Compound, Space group, System, Theory, Remark, Calculated widest band gap in the vicinity of the Fermi level [eV], Calculated electronic gap between occupied and empty levels [eV], expt.
MgHfTa2O8, C2, "neutral O vacancy (site 2 of 4), 24-atom cell", DFT (PBE), -, 2.448, 0.972, -
HgMg3S2Se2, P3m1, "As substituting for Se (next to 1 Hg and 3 Mg), 12.5% As", DFT (r2SCAN), "doubtful: the moment doesn't fit the electron count, so bands are partly filled on this k-mesh", 1.174, 0.000, -
ordered ZnSe0.5Te0.5, R3m, "indium substituting for zinc (In_{Zn}) (next to 1 Se and 3 Te), site fraction 1/14", DFT (LDA), -, 0.377, 0.000, "undoped ZnSe0.5Te0.5 (alloy, F-43m): band gap = 2.3 eV"
H2FeO2, -, sheet, HSE03, doubtful: the result may owe much to the strain of another method's geometry, 1.252, 1.252, -
Al2NP, P3m1, -, hybrid DFT (HSE06), -, 0.226, 0.226, -
wurtzite CdS, P63mc, "neutral S interstitial, 36-atom cell", DFT (PBEsol), -, 0.679, 0.679, "undoped CdS (hexagonal, P63mc): band gap = 2.42 eV"
Ge5Si, Cm, "neutral interstitial hydrogen (H_{i}), 30 atoms per supercell", GFN1-xTB (tight binding), -, 0.280, 0.000, -
SnSSe, P3m1, "neutral selenium monovacancy (V_{Se}) (site 1 of 4), 36 atoms per supercell", HSE06@PBE, -, 0.905, 0.905, "SnSSe (alloy, P-3m1): band gap = 1.59 eV (nanostructure, diffuse reflectance)"
wurtzite CdSe, -, "chlorine substituting for selenium (Cl_{Se}), site fraction 1/18", DFT (PBE), -, 0.786, 0.000, undoped CdSe (P63mc): band gap = 1.7 eV (bulk)
Cd2ZnS3, Cmc21, -, HSE06@PBE, -, 2.233, 2.233, -
ordered PbTe0.25Se0.75, Pm-3m, "neutral interstitial copper (Cu_{i}), 32 atoms per supercell", r2SCAN+rVV10, -, 0.305, 0.000, -
matlockite-type SrFCl, P4/nmm, "lead substituting for strontium (Pb_{Sr}), site fraction 1/8", HSE06@PBE, -, 6.517, 6.517, -